Cu<sub>3</sub>HgTe<sub>2</sub> (space group C2/m)
functional: r2SCAN+rVV10
shear modulus: 13 GPa
Young's modulus (Y): 33 GPa

Co9 Si2 Sm1 (space group No. 141)
functional: r2SCAN
density: 8.25 g/cm3
decomposition energy (negative if stable): 96 meV atom⁻¹
density of states at the Fermi level: 0.70 per eV per atom

(11-21)-oriented Gd<sub>3</sub>Rh<sub>2</sub>Tl<sub>3</sub> surface (space group P-62m)
functional: r2SCAN
γ<sub>surf</sub>: 0.92 J/m²

Pd2ZrIn (space group Fm-3m)
functional: r2SCAN
mean atomic volume: 17.8 Å³/atom

LiCuCl4 (space group P21/c), (001) surface
functional: the study of adsorption in HSE06+D4 (starting from r2SCAN+rVV10's structures)
HSE06-D4 adsorption energy of CO: -0.09 eV

Hg<sub>2</sub>SnSiP<sub>4</sub> (space group I-4)
functional: the study of doping limits (r2SCAN+rVV10, against HSE06's band edges)
n-type doping limit (E<sub>CBM</sub> − E<sub>F</sub>): -0.11 eV
p-type dopability limit above the valence band edge: 0.39 eV

TlTeF5 (space group Pnma)
functional: r2SCAN+rVV10
magnetic moment: 0.00 μB/atom

Ti<sub>16</sub>Sn<sub>8</sub>O<sub>47</sub>Te (space group Cm)
functional: r2SCANh
theoretical E<sub>g</sub>^SOC: 1.37 eV
density: 5.42 g/cm3
decomposition energy (negative if stable): 130 meV atom⁻¹

RaNbO<sub>2</sub>N (space group P4/mmm)
functional: r2SCAN+rVV10
shear modulus: 125 GPa
Young's modulus (Y): 309 GPa

Cs<sub>2</sub>HgTe (space group Fm-3m), neutral tellurium vacancy (V<sub>Te</sub>), Te-rich regime
functional: r2SCANh
formation energy: 3.66 eV

KNa2CrO4 (space group I-42m), (011) surface
functional: r2SCAN+U
ΔE<sub>ads</sub>(H<sub>2</sub>O) at a metal/metalloid cation site: -0.90 eV
ΔE<sub>ads</sub>(NH<sub>3</sub>) at a metal/metalloid cation site: -0.66 eV
adsorption energy difference (H<sub>2</sub>O minus NH<sub>3</sub>) at a metal or metalloid cation site: -0.23 eV

(0 0 1)-oriented LiVMoO<sub>6</sub> surface (space group Cm)
functional: r2SCAN
remark: may be polar
γ<sub>surf</sub>: 0.45 J/m²

Sc<sub>2</sub>MoO<sub>6</sub> (space group P321), neutral oxygen vacancy (V<sub>O</sub>), O-rich regime
functional: r2SCAN
formation energy: 4.36 eV

Pt<sub>3</sub>Ag<sub>2</sub> (space group R-3m)
functional: r2SCAN
E<sub>f</sub>: -0.04 eV atom⁻¹

2H-TaSe<sub>2</sub> (space group P6<sub>3</sub>/mmc)
functional: r2SCAN+rVV10
theoretical band gap: 0.17 eV
measured: band gap = 0 eV (a metal, no gap)

Heusler Ni<sub>2</sub>MnGe
functional: r2SCAN
largest atom-resolved magnetic moment: 3.68 Bohr magnetons
magnetization: 1.06 T
Fermi-level spin polarization magnitude: 22 %
E(lowest non-FM order) − E(FM): 83 meV per magnetic atom

Zn<sub>2</sub>TeS (space group I-42d)
functional: r2SCAN+rVV10
bulk elastic modulus: 65 GPa

Hf<sub>2</sub>CSe (space group P6<sub>3</sub>/mmc)
functional: r2SCAN
bulk elastic modulus: 168 GPa

Si2BAs (space group I-42d)
functional: an optimally tuned hybrid with spin-orbit coupling
theoretical band gap: 0.59 eV

(1 1 1)-oriented Mo<sub>2</sub>MnB<sub>2</sub> surface (space group P4/mbm)
functional: r2SCAN
γ<sub>surf</sub>: 3.38 J/m²

RbAgSn<sub>3</sub> (space group I4mm), neutral tin vacancy (V<sub>Sn</sub>)
functional: r2SCAN+rVV10
total magnetic moment change ΔM upon vacancy formation: 0.00 Bohr magnetons

HfGeO4 (space group I41/a)
functional: r2SCAN, without spin-orbit coupling, averaged at 300 K, over all directions
avg. m<sub>h</sub>*: 3.31 m0

Sr2Mg12Pt7 (space group P-6), (0001) surface
functional: RPBE
DFT-RPBE OH adsorption energy: -1.61 eV

Eu2H5 (space group I41/amd)
functional: r2SCAN
mean atomic volume: 11.6 Å³/atom